{"compound": "LaTeF", "space_group": "P6_3/mmc", "method": "r2SCAN", "cell length a [Å]": 4.307, "lattice parameter c [Å]": 9.067, "density [g/cc]": 6.509, "mean NN distance [Å]": 2.779, "shortest interatomic distance involving La [Å]": 2.487}
{"compound": "Pd2Au", "space_group": "I4/mmm", "method": "r2SCAN", "cell length a [Å]": 2.802, "lattice parameter c [Å]": 12.04, "density [g/cc]": 14.40, "mean NN distance [Å]": 2.780, "shortest interatomic distance involving Au [Å]": 2.802}
{"compound": "Cd5OS4", "space_group": "I-4m2", "method": "r2SCAN", "cell length a [Å]": 4.094, "lattice parameter c [Å]": 27.63, "density [g/cc]": 5.067, "mean NN distance [Å]": 2.448}
{"compound": "ordered Sn0.1Ge0.3Si0.6", "space_group": "I-4m2", "system": "-3% [110] uniaxial strain", "method": "r2SCAN", "cell length a [Å]": 3.927, "lattice parameter c [Å]": 28.36, "density [g/cc]": 3.837, "mean NN distance [Å]": 2.400, "minimum distance from Sn to its nearest neighbors [Å]": 2.543, "maximum first-shell Sn–neighbour separation r_max [Å]": 2.543}
{"compound": "4H-gallium monoselenide", "expt.": "a = 3.755, c = 31.99 Å (4-layer polytype, crystal structure determination); GaSe (hexagonal, P63/mmc): density = 5.03 g/cm³", "method": "r²SCAN+D3(BJ)", "cell length a [Å]": 3.755, "lattice parameter c [Å]": 32.19, "density [g/cc]": 5.027, "mean NN distance [Å]": 2.443, "minimum distance from Ga to its nearest neighbors [Å]": 2.430, "maximum first-shell Ga–neighbour separation r_max [Å]": 2.456}
{"compound": "ordered Mg0.2Zn0.8O", "space_group": "I4/mmm", "method": "HSE06", "cell length a [Å]": 3.014, "lattice parameter c [Å]": 21.30, "density [g/cc]": 6.279, "mean NN distance [Å]": 2.122}
{"compound": "Br3F", "space_group": "Cmc2_1", "system": "6 GPa", "method": "HSE06+D3", "cell length a [Å]": 6.252, "b-axis length [Å]": 7.962, "lattice parameter c [Å]": 7.065, "density [g/cc]": 4.887, "mean NN distance [Å]": 2.126, "minimum distance from F to its nearest neighbors [Å]": 1.898}
{"compound": "Rb2NaRhI4Br2", "space_group": "C2/m", "method": "r2SCAN", "cell length a [Å]": 13.43, "b-axis length [Å]": 7.927, "lattice parameter c [Å]": 7.311, "density [g/cc]": 4.161, "mean NN distance [Å]": 2.817, "β (conventional cell) [°]": 98.66}
{"compound": "Cu2SiS3", "space_group": "Cmc2_1", "system": "under biaxial strain of -2% in the (001) plane", "expt.": "Cu2SiS3 (high-temperature form, Cmc21): a = 3.684, c = 6.004 Å (298 K, on the paper's own axes); unstrained Cu2SiS3 (high-temperature form, Cmc21): density = 3.81 g/cm³", "method": "HSE06", "cell length a [Å]": 10.79, "b-axis length [Å]": 6.296, "lattice parameter c [Å]": 6.129, "density [g/cc]": 4.008, "mean NN distance [Å]": 2.160, "minimum distance from Si to its nearest neighbors [Å]": 2.078}
{"compound": "ordered PbS0.5Se0.5", "space_group": "R-3m", "method": "PBEsol", "cell length a [Å]": 4.244, "lattice parameter c [Å]": 20.79, "density [g/cc]": 8.071, "mean NN distance [Å]": 2.982}
{"compound": "CaZrN2", "space_group": "R-3m", "system": "1.5 GPa", "method": "r2SCAN", "cell length a [Å]": 3.305, "lattice parameter c [Å]": 16.77, "density [g/cc]": 5.003, "mean NN distance [Å]": 2.313, "minimum distance from Ca to its nearest neighbors [Å]": 2.486, "maximum first-shell Ca–neighbour separation r_max [Å]": 2.486}
{"compound": "ordered Ag2ZnIn0.5Ga0.5", "space_group": "Cmmm", "method": "r2SCAN", "cell length a [Å]": 5.827, "b-axis length [Å]": 7.905, "lattice parameter c [Å]": 5.917, "density [g/cc]": 9.099, "mean NN distance [Å]": 2.857}
{"compound": "YVO4", "space_group": "I41/amd", "expt.": "a = 7.144 Å (tetragonal), density = 4.22 g/cm³ (298 K)", "method": "r2SCAN", "cell length a [Å]": 7.130, "lattice parameter c [Å]": 6.296, "density [g/cc]": 4.229, "mean NN distance [Å]": 1.810, "average bond length from Y to its 8 closest atoms [Å]": 2.370}
{"compound": "BaTiP2S8", "space_group": "P-3", "method": "HSE06", "cell length a [Å]": 5.947, "lattice parameter c [Å]": 8.726, "density [g/cc]": 3.129, "mean NN distance [Å]": 2.188, "average bond length from P to its 4 closest atoms [Å]": 2.050}
{"compound": "Ba2AuSi", "space_group": "R3m", "method": "r2SCAN", "cell length a [Å]": 4.521, "lattice parameter c [Å]": 26.75, "density [g/cc]": 5.257, "mean NN distance [Å]": 3.000}
{"compound": "Ti6Cd2Cu", "space_group": "Fmmm", "method": "r2SCAN", "cell length a [Å]": 3.975, "b-axis length [Å]": 11.95, "lattice parameter c [Å]": 13.01, "density [g/cc]": 6.190, "mean NN distance [Å]": 2.777, "minimum distance from Cu to its nearest neighbors [Å]": 2.746}
{"compound": "Hf2TiSiO8", "space_group": "I-4m2", "system": "9 GPa", "method": "r2SCAN", "cell length a [Å]": 6.583, "lattice parameter c [Å]": 6.116, "density [g/cc]": 7.029, "mean NN distance [Å]": 1.760, "minimum distance from Ti to its nearest neighbors [Å]": 1.770, "maximum first-shell Ti–neighbour separation r_max [Å]": 1.770}
{"compound": "C11b molybdenum digermanide", "system": "-0.8% [001] uniaxial strain", "expt.": "unstrained MoGe2 (β, I4/mmm): a = 3.313, c = 8.195 Å (X-ray diffraction); unstrained MoGe2 (β, MoSi2 type, I4/mmm): density = 8.91 g/cm³ (calculated from X-ray cell)", "method": "r2SCAN", "cell length a [Å]": 3.324, "lattice parameter c [Å]": 8.125, "density [g/cc]": 8.921, "mean NN distance [Å]": 2.652, "minimum distance from Ge to its nearest neighbors [Å]": 2.631, "maximum first-shell Ge–neighbour separation r_max [Å]": 2.752}
{"compound": "Cs2TlVSe4", "space_group": "I-42m", "system": "-2.25% uniaxial strain along [110]", "method": "HSE06", "cell length a [Å]": 8.659, "lattice parameter c [Å]": 7.832, "density [g/cc]": 4.738, "mean NN distance [Å]": 2.704, "minimum distance from Se to its nearest neighbors [Å]": 2.268, "maximum first-shell Se–neighbour separation r_max [Å]": 2.277}
{"compound": "BaWN3", "space_group": "C2/m", "method": "r2SCAN", "cell length a [Å]": 13.84, "b-axis length [Å]": 3.896, "lattice parameter c [Å]": 6.498, "density [g/cc]": 7.145, "mean NN distance [Å]": 1.912, "β (conventional cell) [°]": 105.5}
{"compound": "Sr2Hf3O8", "space_group": "C2/m", "system": "at 4.5 GPa", "method": "r2SCAN", "cell length a [Å]": 11.64, "b-axis length [Å]": 6.458, "lattice parameter c [Å]": 5.407, "density [g/cc]": 7.330, "mean NN distance [Å]": 2.110, "minimum distance from Hf to its nearest neighbors [Å]": 2.027}
{"compound": "GaMoO4F", "space_group": "P4/nmm", "method": "HSE06", "cell length a [Å]": 6.767, "lattice parameter c [Å]": 4.020, "density [g/cc]": 4.486, "mean NN distance [Å]": 1.802, "average bond length from Mo to its 4 closest atoms [Å]": 1.748}
{"compound": "InSnTe", "space_group": "R-3m", "method": "r²SCAN+rVV10", "cell length a [Å]": 4.450, "lattice parameter c [Å]": 37.62, "density [g/cc]": 5.577, "mean NN distance [Å]": 2.812}
{"compound": "Sb2SnSe5", "space_group": "P1", "system": "-2.4% biaxial strain in the (001) plane", "method": "r²SCAN+D3(BJ)", "cell length a [Å]": 6.387, "b-axis length [Å]": 6.683, "lattice parameter c [Å]": 7.064, "density [g/cc]": 4.848, "mean NN distance [Å]": 2.557, "minimum distance from Sn to its nearest neighbors [Å]": 2.535}